First-principles data

Crystal	Space group	System	Theory	Remark	Result	expt.
NbCo₃Ni₃Al	Amm2	-	HSE12s	-	electronic density of states near the Fermi level (within about 0.4 eV) 0.305 states/eV per atom; spin polarization P close to the Fermi level -19.29 %; maximum site-projected spin moment 2.066 μ_B	-
NaCd₂InS₄	I4̄2m	-	DFT-HSE06	-	formation enthalpy -0.88 eV atom⁻¹	-
SrCaScAg₄Ge₃	I2₁2₁2₁	-	DFT-HSE06	-	theoretical band gap 0.00 eV	-
IrNi₅	Amm2	(010)-oriented surface, 3.8 Å thick	PET-OMat-S (machine-learned potential)	-	surface energy γ 2.41 J m⁻²	-
TiMo₂Al₂	P4/mbm	(100)-oriented surface, 13.5 Å thick	DFT-r2SCAN	-	electronic density of states near the Fermi level (within about 0.2 eV) 0.570 states/eV per atom	-
calcium tungsten oxide	I4₁/a	Rh replacing W (RhW), with 12.5% rhodium	PBEsol0	-	theoretical HOMO-LUMO gap 2.498 eV; net spin magnetization integrated over the cell 1 μ_B; maximum site-projected spin moment 0.394 μ_B	-
CaZn₃Ga	I4mm	In replacing Ga (InGa), 1 out of 5	DFT-PBEsol	-	electronic density of states near the Fermi level (within about 0.4 eV) 0.403 states/eV per atom	-
InGa₂Al₃P₆	C2	(100)-oriented surface, 17.6 Å thick	DFT-HSE06	-	electron affinity χ 4.18 eV	-
Al₁₂GeP₇As₂Sb₂	P1	near pair	DFT-r2SCAN	-	shortest Ge–Ge distance 3.247 Å	-
Li₂CaBr₄	C2/m	(110)-oriented surface, 8.1 Å thick	DFT (LDA)	doubtful: it includes the strain energy of another functional's geometry	surface energy γ 0.30 J m⁻²	-
Sr₂PdAg₃Zn₄	P4̄m2	-	DFT-PBEsol	-	formation enthalpy -0.26 eV atom⁻¹	-
ordered GaTe₀.₅Se₀.₅	C2/m	-	DFT (LDA)	-	theoretical band gap 0.45 eV	GaTe0.5Se0.5 (alloy, monoclinic, C2/m): band gap = 1.8 eV (nanostructure, photoluminescence)
NbW₂AlN₄	P3m1	-	PET-OMat-S (machine-learned potential)	doubtful: the cell is unstable against strain in DFT	elastic stiffness coefficient c44 12.29 GPa; Hill-averaged Poisson ratio 0.431	-
Rh₄Pd	Immm	(001)-oriented surface, 13.5 Å thick	DFT-HSE06	-	theoretical band gap 0.00 eV	-
ScAl5As5Se	P1	-	AM05	doubtful: it includes the strain energy of another functional's geometry	formation enthalpy -0.43 eV atom⁻¹	-
Al3B2As5	R3m	(11-20) surface, 3.7 Å film	rev-vdW-DF2	-	theoretical smallest direct gap 1.171 eV	-
Ca₂MgO₃	Immm	(001)-oriented surface, 4.9 Å thick	HSEsol	doubtful: it includes the strain energy of another functional's geometry	surface energy γ 1.75 J m⁻²	-
In₂Sb₂Se₃Te₃	P1	two-dimensional crystal, 1 monolayer	HSE06+D3(BJ)	doubtful: it includes the strain energy of another functional's geometry	formation enthalpy -0.18 eV atom⁻¹	-
V₆Cr₂Mo₃In	Immm	-	HSE12s	doubtful: it includes the strain energy of another functional's geometry	enthalpy of mixing ΔH_mix from the Immm end members V₆Cr₅In and V₆Mo₅In 31.52 meV/atom	-
lead tetroxide	Pbam	Ru replacing Pb (RuPb) (site 2 of 2), 1 out of 12	optB88-vdW	-	substitutional energy 1.96 eV	-
Rb₂AgTaS₄	Fddd	(010)-oriented surface, 10.1 Å thick	DFT-HSE06	-	theoretical smallest direct gap 2.740 eV	-
Hf₂IrSi₂	C2/m	Bi replacing Si (BiSi), 1 out of 12	DFT-r2SCAN	-	lattice parameter along the a axis 8.869 Å; cell length b 8.923 Å; c-axis lattice parameter 4.205 Å; average distance from the dopant site to its 9 nearest neighbors 2.820 Å; change in average atomic volume 3.054 %	-
lithium niobite	P6₃/mmc	Au replacing Nb (AuNb), 1 out of 8	PBEsol+SOC	-	net spin magnetization integrated over the cell 1.985 μ_B; maximum site-projected spin moment 0.301 μ_B; largest absolute orbital contribution to an atom's magnetic moment 0.026 μ_B	-
BaGaAl	P3m1	neutral Al vacancy, 54-atom cell	DFT-r2SCAN	-	electronic density of states near the Fermi level (within about 0.4 eV) 0.583 states/eV per atom	-
Cs₄Au₂AsSb	Amm2	Ge replacing Sb (GeSb), 1 out of 4	DFT-r2SCAN	-	lattice parameter along the a axis 7.040 Å; cell length b 11.35 Å; c-axis lattice parameter 7.876 Å; average distance from the dopant site to its 2 nearest neighbors 2.492 Å; change in average atomic volume -1.058 %	-
Ba₅Sb₄	Cmce	(001)-oriented surface, 18.0 Å thick	DFT-HSE06	-	ionisation energy 2.71 eV	-
HfZrTi₂N₄	P4mm	(110)-oriented surface, 11.0 Å thick	r2SCAN+rVV10	-	surface energy γ 1.71 J m⁻²	-
SrGa₆	P4/mmm	-	DFT-r2SCAN	-	electronic density of states near the Fermi level (within about 0.4 eV) 0.278 states/eV per atom	-
LaPd₆In	P4/mmm	neutral Pd monovacancy (VPd) (next to 4 La and 8 Pd), pure-element reservoirs, 32-atom supercell	PET-OMat-S (machine-learned potential)	-	energy of formation 1.08 eV	-
CeCoGeH	-	(100) film, about 10 Å thick, with Sm for the outermost Ce	DFT-PBEsol	-	magnetic moment per atom 0.55 μB/atom	-
Cd₅HgTe₆	R3	neutral Cd monovacancy (VCd) (site 1 of 3), pure-element reservoirs, 24-atom supercell	DFT-r2SCAN	-	energy of formation 2.91 eV	-
In₆NP₃As₂	Cm	neutral N on the P site (NP) (site 2 of 3), 36-atom host supercell	DFT-r2SCAN	-	theoretical HOMO-LUMO gap 0.000 eV	-